HgCdAsI$_{2}$ (P2$_{1}$/c) was studied in hybrid DFT (HSE06), where its calculated VBM–CBM gap equals 1.70 eV.
LiCoTiO$_{4}$ (Imma) was studied in r2SCAN+U, where its calculated VBM–CBM gap equals 2.36 eV.
Ca$_{2}$CuZn$_{2}$P$_{3}$ (P6$_{3}$/mmc) was studied in hybrid DFT (HSE06), where its calculated VBM–CBM gap equals 0.88 eV.
Within hybrid DFT (HSE06), RbTl$_{4}$Br$_{5}$ (Immm) is found to have a calculated VBM–CBM gap of 3.23 eV.
Zr$_{2}$IBr$_{3}$ (Pmn2$_{1}$) was studied in hybrid DFT (HSE06), where its calculated VBM–CBM gap equals 0.81 eV.
When BiSI (Pnma) is measured, the band gap is 1.51 eV (powder, diffuse reflectance). BiSI (I4/m) was studied in hybrid DFT (HSE06), where its calculated VBM–CBM gap equals 2.14 eV.
YHg (Pm-3m) (non-spin-polarized) was studied in DFT (r2SCAN), where its calculated VBM–CBM gap equals 0.00 eV.
K$_{2}$Cr$_{4}$O$_{13}$ (C2) was studied in hybrid DFT (HSE06), where its calculated VBM–CBM gap equals 3.35 eV.
K2MgZnSb2 (P-4m2) was studied in hybrid DFT (HSE06), where its calculated VBM–CBM gap equals 0.79 eV.
Within DFT (r2SCAN), Ti$_{6}$InPb (R-3m) is found to have a calculated VBM–CBM gap of 0.00 eV.
CaFeO(BO$_{3}$) (Cm) was studied in DFT (r2SCAN), where its calculated VBM–CBM gap equals 1.46 eV.
Ca$_{5}$CdSi$_{2}$ (I4/mcm) was studied in DFT (r2SCAN), where its calculated VBM–CBM gap equals 0.00 eV.
ScNiGa2 (Cmcm) was studied in DFT (r2SCAN), where its calculated VBM–CBM gap equals 0.00 eV.
K$_{3}$P (P-3c1) was studied in GW (G0W0 from r2SCAN), where its calculated VBM–CBM gap equals 1.02 eV.
Within hybrid DFT (HSE06), Cs2CeAt6 (C2/m) is found to have a calculated VBM–CBM gap of 1.49 eV.
SrLu$_{2}$Al$_{2}$O$_{7}$ (I4/mmm) was studied in r2SCANh, where its calculated VBM–CBM gap equals 5.66 eV.
Within DD-r2SCANH with spin-orbit coupling, NaGaBr$_{2}$Cl$_{2}$ (Cmcm) is found to have a calculated VBM–CBM gap of 6.96 eV.
KWOF5 (I4mm) was studied in hybrid DFT (HSE06), where its calculated VBM–CBM gap equals 6.12 eV.
In the lab, ThOSe (P4/nmm) shows a band gap of 1.65 eV (single crystal, single-crystal optical absorption). ThOSe (P4/nmm) was studied in hybrid DFT (HSE06), where its calculated VBM–CBM gap equals 1.57 eV.
SrCaO$_{2}$ (R-3m) was studied in hybrid DFT (HSE06), where its calculated VBM–CBM gap equals 4.89 eV.
Within DD-RSH-CAM, K$_{3}$HS (P2$_{1}$/m) is found to have a calculated VBM–CBM gap of 4.78 eV.
In experiments on NbO (phase not stated), the band gap is 0 eV (a metal, no gap). NbO (P-62m) was studied in DFT-PBE, where its calculated VBM–CBM gap equals 0.00 eV.
Within hybrid DFT (HSE06), MgHAsO$_{4}$ (P2/c) is found to have a calculated VBM–CBM gap of 5.27 eV.
K$_{2}$Cr$_{3}$SbO$_{8}$ (P-1) was studied in r2SCAN+U, where its calculated VBM–CBM gap equals 2.99 eV.